DFT results

TiNb2TaC4 (P2/m) was studied in DFT (PBEsol), where its bulk elastic modulus equals 313 GPa. Within MACE-MPA-0 (machine-learned potential), rhombohedral Co3Ni2Si10 (R-3m) (remark: without LO-TO splitting) is found to have a highest-frequency Γ mode without LO–TO splitting of 357 cm-1. Within WC, cubic GeTe (F-43m) (remark: doubtful: it includes the strain energy of another functional's geometry) is found to have an energy difference ΔE vs. the rock salt (B1) structure of 342.2 meV/atom. Within DFT (PBE), rhombohedral Cl4Cs6O (R-3c) ((0001) in-plane biaxial strain of -1%) is found to have a calculated bandgap of 2.03 eV. ScCu2GaO4 (C2/m) (on the lattice of ScCu2AlO4) was studied in WC, where its calculated bandgap equals 1.47 eV. Within DFT (PBE), rhombohedral ordered Ge0.5Sn0.5BrI (R3m) (uniaxially strained by +2.4% along [1-100], zero transverse strain) is found to have a calculated bandgap of 1.76 eV. orthorhombic Mg2Pb3S4Se (Imm2) (+2.25% shear, axes [001] and [100]) was studied in DFT (PBEsol), where its calculated direct band gap equals 1.025 eV. A sheet of STeTi (ε_biax = +2% in plane) was studied in DFT (PBE), where its mean nearest-neighbour distance equals 2.554 angstrom, its height difference Δz between the highest and lowest atoms equals 3.042 angstrom, its shortest Ti–X distance (X in the first shell) equals 2.417 angstrom and its longest Ti–X distance (X = first-shell neighbor) equals 2.417 angstrom. Within TPSS, zinc-blende HfN (remark: doubtful: it includes the strain energy of another functional's geometry) is found to have a relative energy vs. the P63/mmc polymorph of 298.3 meV/atom. NiCO3 (R-3c) (spins alternating (0001) planes) was studied in r2SCAN meta-GGA, where its lattice parameter a equals 4.597 angstrom, its c equals 14.62 angstrom, its crystallographic density Dx equals 4.421 g/cm^3 and its mean nearest-neighbour distance equals 1.445 angstrom. Experimentally, NiCO3 (R-3c) has a = 4.598, c = 14.723 Å (diffraction) and a density of 4.39 g/cm³ (anhydrous). Within DFT-LDA, cubic LuSe (F-43m) is found to have a volume of 28.4 A^3/atom. Measurements on LuSe (Fm-3m) find a volume of 21.67 Å³/atom (diffraction). tetragonal AgAu2Co (I4/mmm) was studied in DFT (PBE), where its lattice parameter a equals 4.191 angstrom and its c equals 14.99 angstrom.